PET-OMat-S (machine-learned potential) predicts that TaW2Mo2C5 (P3m1) has a volume of 11 Å³/atom.
PBE gives Sr3HfTi2O9 (P4/mmm) (+2.25% shear strain between [100] and [001]) (remark: doubtful: the cell may not be fully relaxed) a theoretical band gap of 1.8 eV.
PBEsol predicts that InGaN2 (P3m1) has a theoretical band gap of 0.3 eV. Experiment gives In0.5Ga0.5N (alloy, wurtzite, P63mc) a band gap of 1.75 eV (film, 295 K, optical absorption).
PBE predicts that KNa2SbCl6 (P4/m) has a density of 2.179 g/cm³, a mean distance to the nearest neighbour of 2.777 Å, a lattice constant a of 7.636 Å, a lattice constant c of 5.483 Å and a mean distance from the Cl site to its first shell of neighbours of 2.684 Å.
PET-OMat-S (machine-learned potential) predicts that CoAl3 (P4/mmm) (remark: without LO-TO splitting) has a top optical phonon of 296 cm-1.
PBE0@PBE predicts that MgGeN2 (R3m) (+0.75% biaxial strain in the (0001) plane) has a theoretical band gap of 2.0 eV. Experiment gives MgGeN2 (Pna21) a band gap of 4.28 eV (film, optical transmittance).
rigid-ion Morse (force field) predicts that ScZnAlO4 (R3m) (-1% biaxial strain in the (0001) plane) has a volume of 11 Å³/atom.
PET-OMat-S (machine-learned potential) predicts that HfPt2CoSi4 (Pm) has an energy of formation of -0.5 eV/atom.
r²SCAN predicts that a sheet of H2CdO2 (-1% biaxial strain in its plane) has an ionization energy of 4.6 eV.
PBEsol gives h-ScN (P63/mmc) (remark: without LO-TO splitting) a top optical phonon of 503 cm-1. Measurements on ScN (Fm-3m) find a highest zone-centre phonon of 340.7 cm⁻¹ (film, spectroscopic ellipsometry).
HSE06@PBE predicts that HfCl4 (P2/c) (-1% uniaxial strain along [100]) has a theoretical band gap of 5.5 eV.
PBE gives HfSiO4 (F-43m) (+2% biaxial strain in the (111) plane) a theoretical band gap of 4.7 eV. When unstrained HfSiO4 (amorphous) is measured, the band gap is 6.0 eV.
r²SCAN gives L10 AuCu (P4/mmm) (+1% biaxial strain in the (001) plane) (remark: without LO-TO splitting) a top optical phonon of 191 cm-1.
PBEsol gives BaPbTi2O6 (Pmm2) (+1.6% biaxial strain in the (010) plane, other dimensions held) (remark: doubtful) a hole mass (harmonic mean over directions) of 1.124 m_e.
PBE predicts that LuBi2O4Cl (P4/mmm) (-0.5% biaxial strain in the (001) plane) has a lowest optical phonon at the zone centre (negative if imaginary) of 54.57 cm⁻¹ and a mean electronic relative permittivity of 5.433.
PBE gives ordered ZrSe0.75S0.25 (Pm-3m) a lowest optical phonon at the zone centre (negative if imaginary) of -151.5 cm⁻¹.
PBE gives Cr3Al9Si (P63/mmc) a volume of 15 Å³/atom.
PBE gives ScAlO3 (Cm) (remark: doubtful) a hole mass (harmonic mean over directions) of 2.638 m_e.
PBE predicts that Ti4O5 (I4/m) has a volume of 10 Å³/atom.
HSE06 predicts that a sheet of InSbSeTe2 (on the lattice of BiSbSeTe2) has a theoretical band gap of 1.1 eV.
MACE-MPA-0 (machine-learned potential) predicts that HfGe2Si3N8 (Pm) (-0.8% biaxial strain in the (100) plane) has a volume of 12 Å³/atom.
r²SCAN predicts that a two-dimensional structure of CdCl2 has a theoretical smallest direct gap of 4.650 eV.
GW (G₀W₀@LDA) predicts that zinc-blende ZnSe (F-43m) (+2% biaxial strain in the (111) plane, other dimensions held) has a theoretical smallest direct gap of 1.552 eV. As measured, unstrained ZnSe (F-43m) has a band gap of 2.58 eV (298 K, direct).
GW (G₀W₀@PBE) gives hexagonal La2O3 (at 3 GPa) a theoretical band gap of 5.4 eV. Experimentally, La2O3 (P-3m1) at ambient pressure has a band gap of 5.7 eV.
PET-OMAD-S (machine-learned potential) gives MnP-type NiSi (Pnma) (at 10 GPa) a lowest optical phonon at the zone centre (negative if imaginary) of 155.0 cm⁻¹.
r²SCAN gives CaCdZn10 (P6/mmm) a lattice constant a of 5.251 Å, a lattice constant c of 8.424 Å, a density of 6.656 g/cm³, a mean distance to the nearest neighbour of 2.663 Å, a shortest distance from Ca to its first shell of neighbours of 3.032 Å and a longest distance from Ca to its first shell of neighbours of 3.373 Å.
PET-OMat-S (machine-learned potential) predicts that RbAu4Tl6 (P-6m2) has an elastic constant C44 of 8.04 GPa, a Poisson's ratio (Hill average) of 0.412, a longitudinal speed of sound in a polycrystal of 1.926 km/s, a transverse speed of sound in a polycrystal of 0.746 km/s and an elastic Debye temperature of 82.99 K.
HSE06@PBE predicts that Ba3Mg2HgB3O9F3 (R3) has a theoretical smallest direct gap of 4.462 eV.
PBE predicts that Fe2Co2Pd3Ni (P2/m) (-1.6% biaxial strain in the (001) plane) has a longest distance from Co to its first shell of neighbours of 2.722 Å and a strain normal to the (001) plane of 0.989 %.
LDA gives B2 KI (+2.4% biaxial strain in the (110) plane, other dimensions held) a theoretical band gap of 3.0 eV. When unstrained KI (rock salt, Fm-3m) is measured, the band gap is 6.34 eV (mostly low-temperature values).
MACE-MPA-0 (machine-learned potential) predicts that ordered PbZr0.5Hf0.5O3 (P4/mmm) (remark: without LO-TO splitting) has a top optical phonon of 740 cm-1.
PBEsol gives LiYS2 (R-3m) a static permittivity of 17.